Formula; Symmetry; Theory; Average volume per atom [Å^3/atom]; experiment
hexagonal MgS (magnesium monosulfide); P63mc; LDA; 22.4; MgS (Fm-3m): volume = 17.61 Å³/atom (diffraction)
Au8S; F-43m; r2SCAN; 19.8; -